{"compound": "NiFe", "space_group": "I41/amd", "method": "BEEF-vdW", "magnetization M [μB/atom]": 1.67, "experimental value": "Fe0.5Ni0.5 (alloy, Fm-3m): saturation moment per atom 1.65 μB (magnetisation)"}